Calculated properties

Sc12Ir2TeSe3 [P-6, no. 174] by BEEF-vdW → theoretical band-gap energy 0.00 eV
BaAl2Sn2 [I4/mmm, no. 139], (100) surface, 4.7 Å thick by TASK → theoretical band-gap energy 0.00 eV
Ca3PbGe2O8 [C2] by HSE06 → theoretical band-gap energy 4.24 eV
FeAuZn [P4/nmm, no. 129] by HSE06 → theoretical band-gap energy 0.00 eV
PdAu2In [I-4m2, no. 119] by HSE06 → theoretical band-gap energy 0.00 eV
RbBe4As2P [C2/m, no. 12] by PBEsol → theoretical band-gap energy 0.00 eV
YInSe3 [R3c] by HSE06 → theoretical band-gap energy 1.94 eV
LaIr4Ge6, (001) surface slab, thickness ≈ 9 Å, indices referred to the ordered cell by HSE12s+SOC → theoretical band-gap energy 0.00 eV
SrBeAsH [P3m1, no. 156], (11-20) surface, 5.9 Å thick by HSE06 → theoretical band-gap energy 1.72 eV
AuCuGa2O4 [P-6m2, no. 187] by HISS+SOC → theoretical band-gap energy 2.05 eV
Zr2Se [P63/mmc, no. 194], (11-20) surface, 6.9 Å thick by LDA → theoretical band-gap energy 0.00 eV
3R-cuprous aluminate by PBEsol+DMFT → theoretical band-gap energy 4.03 eV
Nb3Pd, (010) surface slab, thickness ≈ 9 Å, indexed as {110} in the underlying cubic cell, Cr substituted for the outermost Nb by HSE06 → theoretical band-gap energy 0.00 eV
Ba10As3P3 [Amm2] by PBEsol → theoretical band-gap energy 0.00 eV
NbRuCo, (11-20) surface slab, approx. thickness 8 Å, Al instead of the outermost Co by PBEsol → theoretical band-gap energy 0.00 eV
Cs4La4Bi4SeS [Cmmm, no. 65] by HSEsol → theoretical band-gap energy 0.00 eV
WMoAl2 [P4mm] by HSE06 → theoretical band-gap energy 0.00 eV
CaLa2Ir, (11-20) surface slab, thickness ≈ 8 Å, indices referred to the ordered cell by HISS → theoretical band-gap energy 0.00 eV
alpha-gallium(III) oxide, (0001) surface, 4.5 Å thick by HSE06@PBE → theoretical band-gap energy 4.01 eV [observed: bulk Ga2O3 (α, corundum, R-3c): band gap = 5.1 eV]
YMnSiN [P4/nmm, no. 129] by PBEsol+DMFT → theoretical band-gap energy 0.00 eV
Cs5H4Br [C2/m, no. 12], (100) surface, 13.2 Å thick by HSEsol → theoretical band-gap energy 3.01 eV
TiRuRhZn, (110) film, about 8 Å thick, with Pd for the outermost Rh by HSE06 → theoretical band-gap energy 0.00 eV
BaIrGe [P4/nmm], (100) surface, 8.4 Å film by HISS+SOC → theoretical band-gap energy 0.00 eV
D4-ordered silver antimony telluride, (110) surface, 6.0 Å thick by PBEsol → theoretical band-gap energy 0.15 eV [observed: bulk AgSbTe2 (alloy, Fm-3m): band gap = 0.38 eV (infrared diffuse reflectance edge)]
La4Au2Ag3 [P-3m1, no. 164] by PBEsol → theoretical band-gap energy 0.00 eV
TaVO5 [P4/n, no. 85], (100) surface, 13.6 Å thick by sX-LDA → theoretical band-gap energy 3.01 eV
IrGa2O6 [Pnnm], (010) surface, 10.3 Å film by r2SCAN+D3(BJ) → theoretical band-gap energy 0.00 eV
Ag2Cu3, (101) surface slab, approx. thickness 8 Å, In instead of the outermost Ag by HSE06 → theoretical band-gap energy 0.00 eV
K2PdTe2 [Immm, no. 71], (100) surface, 10.0 Å thick by HISS → theoretical band-gap energy 0.00 eV
GeSeTe [Pmm2, no. 25], nanosheet, thickness 1 layer by LDA → theoretical band-gap energy 0.00 eV
CaNiIn2 [Cmcm, no. 63], (001) surface, 15.0 Å thick by r2SCAN+rVV10 → theoretical band-gap energy 0.00 eV
Sr3SSe2 [Immm, no. 71], (010) surface, 6.1 Å thick by HSE06 → theoretical band-gap energy 3.48 eV